At the hybrid DFT (HSE06) level, W3TaC2N2 [P3m1, No. 156] shows a calculated band gap of 0.0 eV.
At the GW (G0W0 from r2SCAN) level, 4H-SnS2 [P63mc] (+5.4% shear strain between [0001] and [1-100]) shows a calculated band gap of 2.5 eV. When unstrained SnS2 (4-layer polytype, P63mc) is measured, the band gap is 2.22 eV (optical absorption).
At the WC level, Al2PtBa [R3m, No. 160] shows a calculated band gap of 0.0 eV.
At the DD-PBE0 level, Zn4Cd2S3Se3 [P3m1, No. 156] shows a calculated band gap of 1.8 eV.
At the HSE12 level, In2AuLa3 [P4/mmm, No. 123] shows a calculated band gap of 0.0 eV.
According to hybrid DFT (HSE06), Mo2Si3C5 [R3m, No. 160] (-0.5% uniaxial strain parallel to [0001]) has a calculated band gap of 0.0 eV.
According to PBE0-1/3, GaBAs2 [P-4m2, No. 115] (pressurized to 6 GPa) has a calculated band gap of 2.2 eV.
At the hybrid DFT (HSE06) level, VGe2 [P6222, No. 180] (in the TiGe2 lattice) shows a calculated band gap of 0.0 eV.
At the DFT (r2SCAN) level, Nb3Ta2Ti [P4/mmm, No. 123] (+3% uniaxial strain parallel to [110]) shows a calculated band gap of 0.0 eV.
At the DFT (PBEsol) level, Cu5Au [P4/mmm, No. 123] shows a calculated band gap of 0.0 eV.
At the LAK level, NiRu2Y3 [P4/mmm, No. 123] shows a calculated band gap of 0.0 eV.
At the DFT-LDA level, BeCu2Cl4 [I-42m] (at 4 GPa) shows a calculated band gap of 1.7 eV.